Q: What does DFT-r2SCAN give for orthorhombic V5Pb [Cmmm] (remark: without LO-TO splitting)?
A: The maximum zone-center phonon frequency (no LO-TO splitting) is 320 cm⁻¹.

Task: estimate the SevenNet-0 (machine-learned potential) result for orthorhombic CsHg2GaSe4 [I222].
Answer: E_f -0.59 eV per atom

Task: estimate the DFT-r2SCAN result for hexagonal Mg4PtPdGe2 [P-6m2].
Answer: E_f -0.52 eV per atom

Q: What does MACE-MPA-0+D3(BJ) (machine-learned potential) give for trigonal Cd2HgZn3Te6 [P3m1]?
A: The V/N is 31.8 Å^3/atom.

Task: estimate the HISS result for Ga4AlP3Sb2 [R3m].
Answer: V/N 23.2 Å^3/atom

Q: What does DFT-HSE06 give for monoclinic Mn3ZnS2Te2 [Pm]?
A: The V/N is 26.2 Å^3/atom.

In the lab, BaMn2Bi2 (I4/mmm) shows an ordered moment of 3.83 μB (ThCr2Si2-type, single crystal, for Mn, 4 K, single-crystal neutron diffraction).
Q: What does HISS give for tetragonal BaMn2Bi2 [I4/mmm]?
A: The theoretical lowest direct bandgap is 1.056 eV and the maximum local spin moment is 4.693 Bohr magnetons.

Q: What does RS-DDH give for tetragonal MgGa2GeN4 [I-42m] (-1.5% uniaxial strain along [001])?
A: The theoretical electronic band gap is 3.72 eV.

Q: What does optB86b-vdW give for LuTaO4 [Cmcm] (remark: doubtful: it includes the strain energy of another functional's geometry)?
A: The E_f is -3.25 eV per atom.

Task: estimate the DFT-r2SCAN result for hexagonal Na3Sr3P2Sb [P-62m].
Answer: unit-cell parameter a 7.835 Å, unit-cell edge length c 4.621 Å, density 3.484 g cm⁻³ and mean NN distance 3.082 Å

Q: What does DFT-r2SCAN give for tetragonal Pd5PtCu2 [I4/mmm]?
A: The density of electronic states g(E) within roughly 0.4 eV on either side of the Fermi level is 1.217 states/eV per atom, the highest Γ-point phonon frequency of the simulation cell is 230.9 cm⁻¹ and the ΔE_mix vs. P4/mmm Pt3Cu and P4/mmm Pd3Cu is -5.426 meV/atom.

Q: What does DFT-r2SCAN give for monoclinic BaSrScNbO6 [Cm] (-0.5% biaxial strain in the (001) plane)?
A: The V/N is 13.5 Å^3/atom.

Q: What does WC give for rhombohedral MnVF6 [R-3]?
A: The theoretical electronic band gap is 0.00 eV.

Q: What does BEEF-vdW give for tetragonal CuIn2AsSe2 [I-4m2] (+3% biaxial strain in the (001) plane) (remark: without LO-TO splitting)?
A: The maximum zone-center phonon frequency (no LO-TO splitting) is 201 cm⁻¹.

Task: estimate the DFT-PBEsol result for hexagonal TiN [P-6m2] (on the lattice of MoN).
Answer: lowest zone-centre optic mode frequency (negative when imaginary) 420.3 cm⁻¹

Task: estimate the DFT-PBEsol result for monoclinic Li2AlRhO4 [P2/m].
Answer: lowest zone-centre optic mode frequency (negative when imaginary) 169.9 cm⁻¹, mean clamped-ion dielectric constant 4.777 and n_avg (long-wavelength limit, mean over directions) 2.186